First-principles data

PtCdF₆ in R3̄ by DFT (PBEsol) → lowest optical phonon at the zone centre (negative if imaginary) 110.5 cm⁻¹
PtK₂O₂ in Cmc2₁ by r2SCAN meta-GGA → density 6.055 g/cm³, mean distance to the nearest neighbour 2.288 Å, lattice constant a 3.191 Å, lattice constant b 11.03 Å, lattice constant c 9.518 Å, mean distance from the O site to its 2 nearest neighbours 2.063 Å
SrRa₂Br₆ in P6̄2m by DFT (PBEsol) → lowest optical phonon at the zone centre (negative if imaginary) 43.59 cm⁻¹, mean electronic relative permittivity 3.864, long-wavelength refractive index (mean over directions) 1.966, birefringence (extraordinary less ordinary index) -0.038
NiPtO₄ in P2/m by rVV10 (remark: without LO-TO splitting) → highest zone-center phonon frequency 575 cm⁻¹
PdZn5 in P-62m by BEEF-vdW → formation energy -0.22 eV per atom
delta-GaSe in P6₃mc by evGW0@r2SCAN → theoretical smallest direct gap 2.223 eV [expt.: GaSe (P63mc): band gap = 2.3 eV (film, 3 layers, 77 K, scanning tunnelling spectroscopy)]
ottemannite Sn₂S₃ by rVV10 → lowest optical phonon at the zone centre (negative if imaginary) 29.92 cm⁻¹
In₂AuSrGe in I4mm by MS-B86bl → theoretical band gap 0.00 eV
SnHfScN in P6₃mc by HSE06 hybrid DFT → theoretical band gap 0.00 eV
As₄S₃O in P1 by r2SCAN+D3(BJ) → volume 22.3 Å³ per atom
BiYMn₂O₆ in R3 by PET-OMat-S (machine-learned potential) → lowest optical phonon at the zone centre (negative if imaginary) 116.5 cm⁻¹
SnZn₂Cd₃ in P4/mmm by SOGGA → volume 19.5 Å³ per atom